{"formula": "Zr2InC MAX phase", "sg": "P63/mmc", "expt.": "a = 3.34, c = 14.91 Å (MAX phase)", "xc": "LAK", "cell parameter a [Å]": 3.397, "c [Å]": 15.277}
{"formula": "Li2In2SiS6", "sg": "Cc", "expt.": "volume 21.87 Å³/atom (296 K, diffraction)", "xc": "BEEF-vdW", "mean atomic volume [A^3/atom]": 23.0}